DFT results

crystal, symmetry, system, functional, remark, result, lab value
defect chalcopyrite HgIn2Te4, -, -, PBEsol+D3, -, heat of formation -0.3 eV/atom, -
PdAuIn4, "P4/mmm, no. 123", -, DFT (r2SCAN), -, heat of formation -0.4 eV/atom, -
CuCN, "P6mm, no. 183", +1.2% biaxial strain in the (11-20) plane, DFT (r2SCAN), -, lattice strain perpendicular to the (11-20) planes -0.427 %, -
FeAu, Pm-3m, -, DFT (r2SCAN), not the ground state; doubtful, heat of formation 0.2 eV/atom, -
double perovskite Ba2CoWO6, -, -, DFT (LDA), -, net magnetization 0.3 Bohr magnetons per atom, "saturation moment per atom = 0.21 μB (in a saturating field, 1.6 K, pulsed-field magnetization)"
Co2PtAl4, "R-3m, no. 166", -, DFT-PBEsol, -, lowest zone-centre optic mode frequency (negative when imaginary) 148.9 1/cm, -
GdCu2, "Imma, no. 74", -1.5% biaxial strain in the (001) plane, HSEsol, -, net magnetization 2.5 Bohr magnetons per atom, -
Cr4AgZnS8, "F-43m, no. 216", -, DFT (r2SCAN), -, mean atomic volume 18 A^3/atom, -
Pt5Cu, P-62m, -, optB88-vdW, -, mean atomic volume 15 A^3/atom, -
A15 Ti3Ir, "Pm-3n, no. 223", -, r2SCAN-L, "doubtful: the cells may differ in a second way, such as a distortion that only some of them made, so their differences needn't come from the stated change", DOS within ~0.2 eV of EF 1.369 states/eV per atom, -
InSH, "Pm, no. 6", -, DD-PBE0, -, calculated bandgap energy 3.0 eV, -
ZnV2O4, I41/amd, +3% biaxial strain in the (001) plane, DFT-PBEsol, -, a-axis lattice constant 6.024 Å; lattice parameter c 8.081 Å; calculated density 5.239 g/cm3; avg. NN distance rNN 1.973 Å; shortest V–neighbor distance in the first coordination shell 2.007 Å; longest V–X distance (X = first-shell neighbor) 2.020 Å, "unstrained ZnV2O4 (Fd-3m): density = 5100 kg/m³; unstrained ZnV2O4 (I41/amd): a = 5.953, c = 8.374 Å (1.8 K, neutron powder diffraction)"
PbHgSSe, "P3m1, no. 156", -, evGW@r2SCAN, -, calculated minimum direct band gap 1.494 eV, -
Fe2Mn, "C2/m, no. 12", -, DFT-PBEsol, -, net magnetization 0.0 Bohr magnetons per atom, -
PrRhNiSnSb, "P4/nmm, no. 129", -, hybrid DFT (HSE06), -, DOS within ~0.2 eV of EF 0.304 states/eV per atom; spin polarization near EF 3.83 %; maximum spin magnetic moment on a single atom 1.940 μ_B, -
CdMnSe2, "Cm, no. 8", -, PBE0, -, net magnetization 0.0 Bohr magnetons per atom, -
CuInSiTe4, "I-4, no. 82", -, rSCAN, doubtful: it includes the strain energy of another functional's geometry, heat of formation -0.2 eV/atom, -
ZrCrSi4C6, "Pmm2, no. 25", -2% uniaxial strain along [001], DFT (r2SCAN), -, a-axis lattice constant 3.178 Å; lattice constant b 3.187 Å; lattice parameter c 13.42 Å; calculated density 4.002 g/cm3; avg. NN distance rNN 1.919 Å; shortest Cr–neighbor distance in the first coordination shell 1.904 Å, -
CaCuAsF, P4/nmm, +0.5% uniaxial strain along [100], PET-OMat-S (machine-learned potential), -, mean atomic volume 17 A^3/atom, -
KNiRhCl6, "P-31m, no. 162", -, PBEsol+DMFT, -, maximum dynamically screened moment of a d shell in the paramagnetic state 1.842 μ_B; largest instantaneous d-shell magnetic moment 1.882 μ_B, -
Sr4MgTe5, "I4/mmm, no. 139", -, MACE-MPA-0 (machine-learned potential), -, heat of formation -1.5 eV/atom, -
HgSnSeTe, P3m1, -, rVV10, -, DOS within ~0.2 eV of EF 0.253 states/eV per atom, -
GaBPAs, "R3m, no. 160", +2.4% biaxial strain in the (0001) plane, DFT (r2SCAN), -, ΔE vs. the undeformed cell 13.94 meV per atom; mean in-plane stress (negative in compression) 5.304 GPa, -
Sr2CaMgCu4Sb4, "C2/m, no. 12", -, DFT-PBEsol, -, calculated bandgap energy 0.0 eV, -